DFT results

Within r2SCAN+rVV10, the (001) face of HfSiTe [P4/nmm, no. 129] is found to have a work function of 4.81 eV.

Within Boltzmann equation in r2SCAN+rVV10, with Li's mass set to 107.9, chalcopyrite LiGaTe₂ (temperature: 300, mass of: Li, mass: 107.9) is found to have a mean lattice thermal conductivity at 300 K by the Boltzmann equation in r2SCAN, with one element's mass changed of 2.68 W/(m K), a lattice thermal conductivity in its best direction at 300 K by the Boltzmann equation in r2SCAN, with one element's mass changed of 3.03 W/(m K), a lattice thermal conductivity in its worst direction at 300 K by the Boltzmann equation in r2SCAN, with one element's mass changed of 2.51 W/(m K), a ratio of the best direction's lattice thermal conductivity to the worst's at 300 K by the Boltzmann equation in r2SCAN, with one element's mass changed of 1.21, a mean lattice thermal conductivity with one isotope of each element at 300 K by the Boltzmann equation in r2SCAN, with one element's mass changed of 2.74 W/(m K) and a mean width of the phonons, as a share of their frequency, at 300 K by the Boltzmann equation in r2SCAN, with one element's mass changed of 1.55 %.

Cu₃PSe₄ [I4̄2m, no. 121] (temperature: 300) was studied in Boltzmann equation in the hybrid HSE06, where its mean lattice thermal conductivity at 300 K by the Boltzmann equation in HSE06 equals 2.41 W/(m K), its lattice thermal conductivity in its worst direction at 300 K by the Boltzmann equation in HSE06 equals 2.34 W/(m K), its ratio of the best direction's lattice thermal conductivity to the worst's at 300 K by the Boltzmann equation in HSE06 equals 1.09, its mean width of the phonons, as a share of their frequency, at 300 K by the Boltzmann equation in HSE06 equals 4.84 % and its share of the lattice thermal conductivity that is tunnelling between modes at 300 K by the Boltzmann equation in HSE06 equals 5.67 %.

olivine-type Cd₂GeO₄ was studied in a fit to the RPA's screening (on r2SCAN's bands), where its inverse range of the screening equals 1.38 Å⁻¹.

Within HSE06, ordered Rb₁.₅Na₀.₅Te [Pmn2₁, no. 31] is found to have a computed band gap of 2.50 eV.

ordered SiTe₀.₈₇₅S₀.₁₂₅ [R3m, no. 160] was studied in HSE06, where its computed band gap equals 0.17 eV.

Within r2SCAN, Sr₂Zn₅Si₃ [P4mm, no. 99] is found to have a volume of 19.1 Å³/atom.

Within r2SCAN, Mg₄AgZn [I422, no. 97] is found to have a net magnetic moment of 0.00 μB/atom.

Within r2SCAN, double perovskite Sr₂MgOsO₆ is found to have a formation energy of -2.49 eV/atom.

Within Boltzmann equation in the hybrid HSE06, Li₂SiO₃ [Cmc2₁, no. 36] is found to have a share of the lattice thermal conductivity that is tunnelling between modes at 300 K by the Boltzmann equation in HSE06 of 4.21 %, a ratio of the best direction's lattice thermal conductivity to the worst's at 300 K by the Boltzmann equation in HSE06 of 1.46, a lattice thermal conductivity in its worst direction at 300 K by the Boltzmann equation in HSE06 of 9.68 W/(m K), a mean width of the phonons, as a share of their frequency, at 300 K by the Boltzmann equation in HSE06 of 1.54 %, a mean lattice thermal conductivity at 300 K by the Boltzmann equation in HSE06 of 11.58 W/(m K) and a mean lattice thermal conductivity in HSE06 at 300 K in grains of 20 nm of 4.88 W/(m K).

The (110) surface of Hf2TiO6 [C2/c] was studied in r2SCAN, where its surface energy equals 1.26 J/m2.

Within r2SCAN, from the Fermi surface, ScPd [Fm3̄m, no. 225] is found to have a mean plasma frequency of 5.46 eV.

When Zn3Ta2O8 (C2/c) is measured, the band gap is 4.5 eV (powder, UV-Vis diffuse reflectance). Zn₃Ta₂O₈ [C2/c, no. 15] was studied in r2SCAN0, where its computed least direct gap equals 6.64 eV, its density equals 7.24 g/cm³ and its energy above competing phases equals -4 meV/atom.

Within r2SCAN, the (103) face of Y₄Ge₂N [I4/mmm, no. 139] is found to have a work function of 2.61 eV.

Within r2SCAN, harmonic, Ga₂AlAsSe₃ [Cm, no. 8] (element: Se) is found to have a lowest optical phonon at Γ (negative if imaginary) by r2SCAN of 48 cm⁻¹, a highest phonon at Γ without the LO shift by r2SCAN of 419 cm⁻¹, a lowest phonon among the waves that double the cell (negative if imaginary) by r2SCAN of 39 cm⁻¹, a most imaginary phonon (negative, or 0 if there is none) by r2SCAN of 0 cm⁻¹, a top of the phonon spectrum by r2SCAN of 436 cm⁻¹ and a mean phonon frequency by r2SCAN of 182 cm⁻¹.

Within r2SCAN, the (101̄0) face of Li₂Ni₁₂Si₇ [P6̄, no. 174] (spin polarisation off) is found to have a surface energy of 1.79 J/m2.